{"formula": "SnS2", "case": "sheet, +1.6% uniaxial strain along a shortest lattice vector", "xc": "HSE06@PBE", "computed minimum direct band gap [eV]": 2.608}
{"formula": "GeSi7", "sg": "P-43m", "case": "-3.6% biaxial strain in the (001) plane", "xc": "HSE06 hybrid DFT", "computed minimum direct band gap [eV]": 0.786}
{"formula": "YInN₂", "sg": "P4/nmm", "xc": "WC", "computed minimum direct band gap [eV]": 0.736}
{"formula": "Ga₃AlO₆", "sg": "Cm", "xc": "HSE06 hybrid DFT", "computed minimum direct band gap [eV]": 4.741, "experiment": "Al0.5Ga1.5O3 (alloy, monoclinic beta, C2/m): band gap = 5.15 eV (film, XPS energy loss onset)"}